Calculations on ScGaAl6N8 (No. 216) with MACE-MPA-0 (machine-learned potential) yield an atomic volume of 11.3 A^3/atom. Calculations on Rb2CdHgF6 (Fm-3m) with SevenNet-0 (machine-learned potential) yield an atomic volume of 19.1 A^3/atom. Calculations on Zn5HgS6 (Pm) with GGA-PBEsol yield an atomic volume of 20.2 A^3/atom. With GGA-PBE, we obtain for PtSi2C2Sn (No. 44) an atomic volume of 14.4 A^3/atom. With GGA-PBE, we obtain for ordered In0.75Al0.25Sb (No. 8) an atomic volume of 34.8 A^3/atom. Calculations on Li3AlGa2S3Se3 (Cm) with r²SCAN yield an atomic volume of 17.7 A^3/atom. With PET-OMat-S (machine-learned potential), we obtain for Bi2LaFeO6 (No. 146) an atomic volume of 15.4 A^3/atom. Calculations on In3Sn (No. 65) with GGA-PBEsol yield an atomic volume of 26.3 A^3/atom. Calculations on beta-PtI2 with PET-OMAD-S (machine-learned potential) yield an atomic volume of 31.5 A^3/atom. Calculations on Li3NbTe3S (No. 160) with PET-OMAD-S (machine-learned potential) yield an atomic volume of 31.7 A^3/atom. Calculations on SnSi2Ge3 (No. 156) with r²SCAN yield an atomic volume of 23.6 A^3/atom. Calculations on BiRuO3 (No. 161) with GGA-PBE yield an atomic volume of 12.3 A^3/atom. With r²SCAN, we obtain for TaWC (No. 156) an atomic volume of 13.1 A^3/atom. Calculations on Fe2CoNi (No. 119) with GGA-PBE yield an atomic volume of 11.4 A^3/atom. Calculations on InAl2N3 (No. 36) with r2SCAN+D3(BJ) yield an atomic volume of 11.8 A^3/atom. With PBE+D3(BJ), we obtain for ZrSeTe (P-3m1) an atomic volume of 26.3 A^3/atom. With MEAM (force field), we obtain for Co2Cu (No. 12) an atomic volume of 11.5 A^3/atom. Calculations on MgSiTe3 (No. 160) with rVV10 yield an atomic volume of 28.4 A^3/atom. With vdW-DF, we obtain for LaY3Se4 (Pm-3m) an atomic volume of 26.6 A^3/atom. Calculations on Cs2O (No. 166) with SevenNet-l3i5 (machine-learned potential) yield an atomic volume of 39.2 A^3/atom. As measured, it has a volume of 33.10 Å³/atom (diffraction). With GGA-PBE, we obtain for AgIn2 (P-3m1) an atomic volume of 23.4 A^3/atom. Measurements on AgIn2 (I4/mcm) find a volume of 22.17 Å³/atom (diffraction). With GGA-PBE, we obtain for ordered Hg0.5Zn0.5Se (No. 156) an atomic volume of 27.3 A^3/atom. With MACE-MPA-0 (machine-learned potential), we obtain for HfTiSiGeO8 (No. 119) an atomic volume of 10.9 A^3/atom. Calculations on GeBi2Te4 (No. 160) with rVV10 yield an atomic volume of 34.1 A^3/atom. Experiment gives GeBi2Te4 (R-3m) a volume of 29.61 Å³/atom (diffraction). With GGA-PBEsol, we obtain for ordered ZnSe0.25S0.75 (No. 215) an atomic volume of 19.9 A^3/atom. With r²SCAN, we obtain for Cu4BrCl3 (P-43m) an atomic volume of 20.0 A^3/atom. With GGA-PBEsol, we obtain for Hf3VN4 (No. 65) an atomic volume of 10.8 A^3/atom. With MACE-MPA-0 (machine-learned potential), we obtain for LiGaVS4 (Imma) an atomic volume of 18.7 A^3/atom. With rigid-ion Morse (force field), we obtain for BaCaZr2O6 (No. 44) an atomic volume of 14.0 A^3/atom. With PBE+D3(BJ), we obtain for BiSbSe2Te (No. 160) an atomic volume of 28.9 A^3/atom. Calculations on VWN2 (No. 44) with r²SCAN yield an atomic volume of 9.4 A^3/atom. Calculations on PtPdNi2 (No. 47) with GGA-PBE yield an atomic volume of 13.3 A^3/atom.